Simulation summary

In the lab, bulk LaLuO3 (perovskite, Pnma) shows an optical gap of 5.6 eV. Within PBE, a (11$\bar{2}$0)-oriented surface of lanthanum lutetium oxide (LaLuO$_3$) (P3m1) (7.5 Å film) is found to have a calculated direct band gap of 3.089 eV.
Within HSEsol, an ultrathin sheet of 1T-stannic selenide (1 layer) is found to have an E$_{vac}$ − E$_{VBM}$ of 6.5 eV.
Within PBEsol, a W$_{\mathrm{Ti}}$ center in Zr$_2$TiN$_3$ (P$\bar{3}$m1) (1 in 4) is found to have an electronic density of states near the Fermi level (within about 0.4 eV) of 0.370 states/eV per atom.
Within PBE, a (100)-oriented surface of Cu$_2$As (P4/nmm) (9.6 Å film) is found to have a work function φ of 4.8 eV.
In the lab, CoFe (Pm-3m) shows a saturation moment per atom of 2.4 μB (nearly complete atomic order). Within PBE, CoFe (R$\bar{3}$m) is found to have a magnetization M of 2.3 μB/atom.
Experimentally, AgP2BiSe6 (R-3) has a band gap of 1.44 eV (single crystal, optical transmission). AgP$_2$BiSe$_6$ (P2$_1$) was studied in PBE, where its calculated energy band gap equals 1.7 eV.
Within PBE, Pd$_2$GeSi (P2$_1$/m) (remark: doubtful: it includes the strain energy of another functional's geometry) is found to have a ΔH$_f$ of -0.5 eV/atom.
Within PBEsol, a F$_{\mathrm{i}}$[0] center in potassium germanium fluoride (K$_2$GeF$_6$) (P$\bar{3}$) (27-atom cell, from the pure elements) is found to have a formation energy of 1.1 eV.
A neutral Nb vacancy in ferroelectric LiNbO3 (R3c) (40-atom cell, from the pure elements) was studied in PBEsol, where its formation energy equals 17.5 eV.
A sheet of BN (Fmm2) (3 layers) was studied in rev-vdW-DF2, where its mean nearest-neighbor separation equals 1.450 Å, its thickness excluding van der Waals radii equals 6.656 Å and its avg. interlayer spacing equals 3.328 Å.
Within AM05, the (11-20) surface of Cd2Zn3S5 (R3m) (5.9 Å film) is found to have an E$_{vac}$ − E$_{VBM}$ of 6.1 eV.
Within PBE, a (001)-oriented surface of molybdomenite (lead(II) selenite) (19.2 Å film) (remark: doubtful: the cells may differ in a second way, such as a distortion that only some of them made, so their differences needn't come from the stated change) is found to have a mean nearest-neighbor separation of 1.871 Å, a vertical distance between the film's topmost and bottommost nuclei of 17.71 Å and a minimum distance between any two atoms of 1.696 Å.
A (001)-oriented surface of HfTiSi (Cmcm) (10.7 Å film) was studied in LDA, where its electronic density of states near the Fermi level (within about 0.2 eV) equals 1.205 states/eV per atom.
A Sn$_{\mathrm{Ge}}$[0] center (site 2 of 5) in Ge$_5$SnN$_8$ (Pm) (28-atom cell, from the pure elements) was studied in PET-OMat-S (machine-learned potential), where its formation energy equals 1.4 eV.
An ultrathin sheet of HfPtS$_4$ (P2/m) (2 layers) was studied in PBE+D3(BJ), where its E$_{vac}$ − E$_{VBM}$ equals 6.1 eV.
A (110)-oriented surface of tetragonal silver gallium disulfide (6.1 Å film) was studied in PBE0@PBE, where its EA equals 3.5 eV.
Within PET-MAD-S 1.6 (machine-learned potential), a (11$\bar{2}$0)-oriented surface of Hg$_2$STe (R3m) (4.3 Å film) is found to have an E$_{surf}$ of 0.1 J/m².
Within PBE, MoRu (P-6m2) is found to have an electronic density of states near the Fermi level (within about 0.2 eV) of 0.931 states/eV per atom and a ⟨v$_F$⟩ of 4.918 10⁵ m/s.
Sn$_4$SSe$_7$ (C2) was studied in r2SCAN+D3(BJ) (remark: doubtful: it includes the strain energy of another functional's geometry), where its ΔH$_f$ equals -0.4 eV/atom.
Within PBEsol, La substituting for Y in Be2YTaSi2 (P-3m1) (1 in 4) is found to have a substitutional energy of 0.7 eV.
Within GFN1-xTB (tight binding), a Ga$_{\mathrm{Si}}$ center (next to 1 Ge and 3 Si) in Si$_2$CGe (P3m1) (5.56% Ga) is found to have an electronic density of states near the Fermi level (within about 0.4 eV) of 0.208 states/eV per atom.
Within PBE, TiMo2ReS8 (Pmm2, No. 25) is found to have an electronic density of states near the Fermi level (within about 0.4 eV) of 0.440 states/eV per atom.
Hf$_3$Zr$_2$N$_5$ (R$\bar{3}$m) was studied in PBEsol, where its electronic density of states near the Fermi level (within about 0.4 eV) equals 0.311 states/eV per atom.
Within rev-vdW-DF2, an ultrathin sheet of cobaltous chloride (CoCl$_2$) (P$\bar{3}$m1) (2 layers) is found to have a mean nearest-neighbor separation of 2.415 Å, a thickness excluding van der Waals radii of 8.422 Å and an avg. interlayer spacing of 5.732 Å.